Calculated properties

c-boron monophosphide, +1.5% strain along the [111] axis, no transverse cell relaxation
functional: GW (G₀W₀@PBE)
theoretical band gap: 1.89 eV
experimental value: unstrained BP (zinc blende, F-43m): band gap = 2.0 eV

rorisite (CaClF) (P4/nmm), under 4 GPa
functional: GW (G₀W₀@PBEsol)
theoretical band gap: 8.68 eV

rock-salt SrSe (Fm-3m), +3% biaxial strain in the (001) plane, other dimensions held
functional: GW (G₀W₀@PBE)
theoretical band gap: 3.58 eV
experimental value: unstrained SrSe (NaCl type, Fm-3m): band gap = 3.81 eV (single crystal, 2 K, indirect, X conduction band to Γ valence band)

PbZnS2 (lead zinc sulfide) (P-4m2)
functional: HSE06@PBE
theoretical band gap: 1.19 eV

rock-salt magnesium monosulfide (Fm-3m), under uniaxial strain of +3% in the [110] direction
functional: GW (G₀W₀@PBEsol)
theoretical band gap: 3.82 eV

AlBP2 (P-4m2)
functional: PBE0
theoretical band gap: 2.11 eV

CdZnS2 (cadmium zinc sulfide) (R3m)
functional: RPBE
theoretical band gap: 1.56 eV

gallium monoarsenide (GaAs)
functional: HSE06@PBE
theoretical band gap: 1.13 eV
experimental value: band gap = 1.42 eV (zincblende, 298 K)

mercury(II) sulfide (HgS) (P63mc)
functional: DFT-HSE06
theoretical band gap: 0.48 eV
experimental value: HgS (red HgS, P3121): band gap = 2.1 eV

2H-LiNbS2, under 12 GPa
functional: DFT (LDA)
theoretical band gap: 0.60 eV

sodium zinc antimonide (NaZnSb) (P4/nmm), under 1 GPa
functional: DFT-PBEsol
theoretical band gap: 0.00 eV

rock-salt calcium monoselenide (Fm-3m)
functional: GW (G₀W₀@PBE)
theoretical band gap: 3.60 eV
experimental value: band gap = 3.85 eV

dimagnesium silicide (Mg2Si) (Fm-3m)
functional: DFT-HSE06
theoretical band gap: 0.57 eV
experimental value: band gap = 0.78 eV (0 K)

indium monophosphide (InP)
functional: PBE0@PBE
theoretical band gap: 1.96 eV
experimental value: band gap = 1.41 eV (zincblende, 0 K)

rhombohedral LaOF (R-3m)
functional: GW (G₀W₀@PBE)
theoretical band gap: 6.96 eV

MgO (Fm-3m)
functional: WC
theoretical band gap: 4.66 eV
experimental value: band gap = 7.8 eV